compound & symmetry & system & theory & remark & result & lab value \\
\hline
CuAu-ordered CuInS$_{2}$ & - & +1.5% (110) biaxial strain & HSE06 hybrid DFT & without LO-TO splitting & highest zone-center phonon frequency 304 cm-1 & unstrained CuInS2 (I-42d): highest zone-centre phonon = 328 cm⁻¹ (infrared spectroscopy) \\
ordered K$_{1.5}$Na$_{0.5}$Mo$_{0.5}$W$_{0.5}$O$_{4}$ & P3m1, trigonal & - & DFT (PBEsol) & - & formation energy -2.16 eV/atom & - \\
AuInTe$_{2}$ & P1, triclinic & +0.8% (001) biaxial strain & r2SCAN meta-GGA & - & lattice constant a 4.736 Å; lattice constant b 7.492 Å; lattice constant c 7.553 Å; density 7.153 g/cm³; mean distance to the nearest neighbour 2.692 Å; shortest distance from In to its first shell of neighbours 2.826 Å & - \\
Ru2PtNi & Cmmm & +2.4% biaxial strain in the (100) plane & vdW-DF3-opt2 & - & volume 13.7 Å³/atom & - \\
Ba$_{2}$SrLa$_{3}$Ca$_{6}$ & I4mm, tetragonal & +1.5% (110) biaxial strain & CHGNet 0.3.0 (machine-learned potential) & - & volume 45.6 Å³/atom & - \\
TaSnS$_{3}$Se & P3m1, trigonal & - & r2SCAN+D3(BJ) & - & density of states within about 0.2 eV of the Fermi level 0.414 states/eV per atom & - \\
InGaSTe$_{2}$ & Cc, monoclinic & biaxially strained by -1.5% in the (001) plane, cell otherwise fixed & TPSSh & - & calculated band gap 1.99 eV & - \\
RaCd$_{2}$As$_{2}$ & P-3m1, trigonal & - & PET-MAD-S 1.6 (machine-learned potential) & - & lowest optical phonon at the zone centre (negative if imaginary) 38.30 cm⁻¹ & - \\
SnNbAsO$_{6}$ & P312, trigonal & - & HISS & - & calculated smallest direct gap 3.164 eV; hole mass (harmonic mean over directions) 1.706 m_e & - \\
CmPd$_{2}$ & Fd-3m, cubic & - & r2SCAN meta-GGA & not the ground state & density of states within about 0.2 eV of the Fermi level 0.376 states/eV per atom; spin polarisation near the Fermi level 21.71 %; shear modulus (Hill average) 41.89 GPa; Young's modulus (Hill average) 113.3 GPa; elastic constant C11 163.6 GPa; elastic constant C12 109.9 GPa & - \\
AgCuMgSnTe$_{4}$ & I-4, tetragonal & uniaxial strain ε = -2% along [001] & DFT (PBEsol) & without LO-TO splitting & highest zone-center phonon frequency 250 cm-1 & - \\
KIrS$_{2}$ & R3m, rhombohedral & +3% [0001] uniaxial strain, lateral dimensions fixed & PET-OMAD-S+D3(BJ) (machine-learned potential) & - & lowest optical phonon at the zone centre (negative if imaginary) 106.9 cm⁻¹ & - \\
AuGaSnS4 & I-4 & - & r2SCAN meta-GGA & doubtful & mean electronic relative permittivity 7.370; long-wavelength refractive index (mean over directions) 2.715 & - \\
Ti2Sn3C5 & P3m1 & - & r2SCAN meta-GGA & - & mean electron effective mass 0.71 m_e & - \\
ordered Sn$_{0.125}$Ge$_{0.125}$Si$_{0.75}$ & Pmm2, orthorhombic & at a pressure of 1 GPa & r2SCAN meta-GGA & without LO-TO splitting & highest zone-center phonon frequency 490 cm-1 & - \\
Mg$_{2}$ZnC$_{3}$N$_{6}$ & C2/m, monoclinic & at a pressure of 4 GPa & BEEF-vdW & - & volume 10.8 Å³/atom & - \\